Task: estimate the PBEsol result for Li$_3$Ge in Fm$\bar{3}$m, cubic.
Answer: density of electronic states g(E) within roughly 0.2 eV on either side of the Fermi level 0.326 states/eV per atom and average Fermi velocity 7.668 10⁵ m/s

Task: estimate the r2SCAN result for RuLaBa$_2$O$_6$ in R$\bar{3}$, rhombohedral.
Answer: mean atomic volume 16 Å3/atom
As measured, RuLaBa2O6 (P-1) has a volume of 15.59 Å³/atom (diffraction).

Task: estimate the MACE-MPA-0 (machine-learned potential) result for Co5Ir in P4/mmm.
Answer: VRH shear modulus G 114.4 GPa, E$_{Hill}$ 292.7 GPa, single-crystal elastic constant C11 394.4 GPa, single-crystal elastic constant C12 96.48 GPa, single-crystal elastic constant C13 179.8 GPa and single-crystal elastic constant C33 285.3 GPa

Task: estimate the mTASK result for wurtzite-derived Mg$_2$PN$_3$.
Answer: theoretical band gap E$_g$ 5.9 eV
Experimentally, it has a band gap of 5.0 eV (powder, diffuse reflectance).

Task: estimate the PET-OMat-S (machine-learned potential) result for ZrTiV3Ni in R3m.
Answer: lowest ω$_{opt}$(Γ) (< 0 if imaginary) 132.6 cm-1

Q: What does HSE06 give for ZnPbS$_2$O$_8$ in P$\bar{3}$, trigonal?
A: The theoretical band gap E$_g$ is 6.3 eV.

Q: What does HSE06 give for GaPtCr in P3m1, trigonal (remark: without LO-TO splitting)?
A: The top zone-centre optical mode is 256 cm-1.

Q: What does r²SCAN+D4 give for C2HCl5 in Pnma (at 1.5 GPa)?
A: The mean atomic volume is 19 Å3/atom.

Q: What does SOGGA give for GdCsTe$_2$ in P6$_3$/mmc, hexagonal?
A: The mean atomic volume is 38 Å3/atom.

Task: estimate the r2SCAN result for In3Al3P4As2 in P3m1.
Answer: ΔH$_f$ -0.5 eV/atom

Task: estimate the PBEsol result for BiPbRb in P6$_3$mc, hexagonal.
Answer: theoretical minimum direct energy gap 0.408 eV

Task: estimate the r²SCAN+rVV10 result for CoTaSc$_2$ in Imm2, orthorhombic (under biaxial strain of -1% in the (010) plane).
Answer: mean atomic volume 18 Å3/atom